Measurements on unstrained Ti2O (hexagonal, P-3m1) find a = 2.959, c = 4.845 Å and a density of 5 g/cm³ (X-ray density).
Task: estimate the GGA-PBEsol result for anti-CdI2-type dititanium monoxide [P-3m1, #164] (biaxially strained by +0.5% in the (0001) plane).
Answer: a-axis length 2.968 Å, cell parameter along the c axis 4.711 Å, ρ_calc 5.162 g/cm^3, mean distance to the closest neighbouring atom 2.112 Å, shortest Ti–X distance (X in the first shell) 2.112 Å and first-shell Ti bond distance (max.) 2.112 Å

Q: What does PBE+D3(BJ) give for Ga2In2SSe3 [P3m1, #156] (biaxially strained by -3% in the (0001) plane)?
A: The a-axis length is 3.738 Å, the cell parameter along the c axis is 16.51 Å, the ρ_calc is 5.302 g/cm^3, the mean distance to the closest neighbouring atom is 2.513 Å, the shortest S–X distance (X in the first shell) is 2.394 Å and the first-shell S bond distance (max.) is 2.394 Å.

When HfTiO4 (Pbcn) is measured, the density is 7.21 g/cm³.
Task: estimate the GGA-PBEsol result for HfTiO4 [C2/m].
Answer: a-axis length 10.75 Å, b-axis lattice constant 3.878 Å, cell parameter along the c axis 7.740 Å, ρ_calc 6.408 g/cm^3, mean distance to the closest neighbouring atom 1.960 Å and β angle of the conventional unit cell 111.2 °

Q: What does GGA-PBEsol give for Zr3PbO4F6 [Fm-3m, #225]?
A: The a-axis length is 10.90 Å, the ρ_calc is 6.760 g/cm^3, the mean distance to the closest neighbouring atom is 2.179 Å, the shortest O–X distance (X in the first shell) is 2.136 Å and the first-shell O bond distance (max.) is 2.136 Å.

Task: estimate the GGA-PBEsol result for strontium calcium ruthenium oxide (SrCaRu2O6) [I-42m, #121].
Answer: a-axis length 5.422 Å, cell parameter along the c axis 7.860 Å, ρ_calc 6.121 g/cm^3, mean distance to the closest neighbouring atom 2.065 Å, shortest O–X distance (X in the first shell) 1.965 Å and first-shell O bond distance (max.) 1.973 Å

Q: What does PBE+U give for PbMn2Sb3O8 [Ama2, #40]?
A: The a-axis length is 6.062 Å, the b-axis lattice constant is 12.30 Å and the cell parameter along the c axis is 12.74 Å.

Task: estimate the GGA-PBE result for intermetallic RuFe [Cmmm, #65].
Answer: a-axis length 2.855 Å, b-axis lattice constant 4.376 Å, cell parameter along the c axis 4.232 Å, ρ_calc 9.855 g/cm^3 and mean distance to the closest neighbouring atom 2.553 Å

Measurements on unstrained SrTiO3 (Pm-3m) find a density of 5.11 g/cm³ (298 K). Measurements on unstrained SrTiO3 (cubic perovskite, Pm-3m) find a = 3.905 Å (single crystal, XRD).
Task: estimate the GGA-PBEsol result for tausonite (strontium titanium oxide) (+1.2% [111] uniaxial strain).
Answer: a-axis length 3.904 Å, ρ_calc 5.121 g/cm^3, mean distance to the closest neighbouring atom 2.111 Å, shortest Ti–X distance (X in the first shell) 1.952 Å, first-shell Ti bond distance (max.) 1.952 Å and mean transverse strain ε_trans -0.287 %

Q: What does GGA-PBEsol give for Ni2BaGeAs [C2/m, #12] (-1% [010] uniaxial strain)?
A: The a-axis length is 12.11 Å, the b-axis lattice constant is 4.106 Å, the cell parameter along the c axis is 8.474 Å, the ρ_calc is 6.851 g/cm^3, the mean distance to the closest neighbouring atom is 2.521 Å and the shortest Ba–X distance (X in the first shell) is 3.300 Å.

Q: What does GGA-PBEsol give for strontium lead titanium oxide (SrPbTi2O6) [Amm2, #38]?
A: The a-axis length is 3.893 Å, the b-axis lattice constant is 7.776 Å, the cell parameter along the c axis is 8.023 Å, the ρ_calc is 6.653 g/cm^3, the mean distance to the closest neighbouring atom is 2.025 Å and the shortest Pb–X distance (X in the first shell) is 2.500 Å.

Task: estimate the PBE+D3(BJ) result for PbSnP2 [R3m].
Answer: a-axis length 4.019 Å, cell parameter along the c axis 26.16 Å, ρ_calc 5.280 g/cm^3 and mean distance to the closest neighbouring atom 2.561 Å

Task: estimate the GGA-PBE result for ordered Cd0.5Zn0.5Te [R3m, #160] (biaxially strained by +2% in the (0001) plane).
Answer: a-axis length 4.607 Å, cell parameter along the c axis 21.98 Å, ρ_calc 5.338 g/cm^3, mean distance to the closest neighbouring atom 2.742 Å, shortest Zn–X distance (X in the first shell) 2.675 Å and first-shell Zn bond distance (max.) 2.772 Å

Q: What does GGA-PBE give for ordered Si3.5Ge0.5C3 [Imm2, #44] (+0.8% [001] uniaxial strain)?
A: The a-axis length is 3.096 Å, the b-axis lattice constant is 23.02 Å, the cell parameter along the c axis is 4.560 Å, the ρ_calc is 3.489 g/cm^3, the mean distance to the closest neighbouring atom is 1.935 Å and the shortest C–X distance (X in the first shell) is 1.881 Å.

Q: What does GGA-PBE give for Ga3PAs2 [P3m1, #156]?
A: The a-axis length is 4.005 Å, the cell parameter along the c axis is 9.810 Å, the ρ_calc is 4.751 g/cm^3, the mean distance to the closest neighbouring atom is 2.433 Å, the shortest P–X distance (X in the first shell) is 2.388 Å and the first-shell P bond distance (max.) is 2.432 Å.

Experimentally, PbZrO3 (Pbam) has a density of 8.3 g/cm³.
Task: estimate the GGA-PBEsol result for PbZrO3 [Pnma].
Answer: a-axis length 5.830 Å, b-axis lattice constant 8.224 Å, cell parameter along the c axis 5.811 Å, ρ_calc 8.257 g/cm^3 and mean distance to the closest neighbouring atom 2.186 Å

Task: estimate the GGA-PBE result for In6SbBi5 [Pmm2] (+2% biaxial strain in the (001) plane).
Answer: a-axis length 5.077 Å, b-axis lattice constant 15.23 Å, cell parameter along the c axis 4.864 Å, ρ_calc 8.195 g/cm^3, mean distance to the closest neighbouring atom 3.146 Å and shortest In–X distance (X in the first shell) 3.090 Å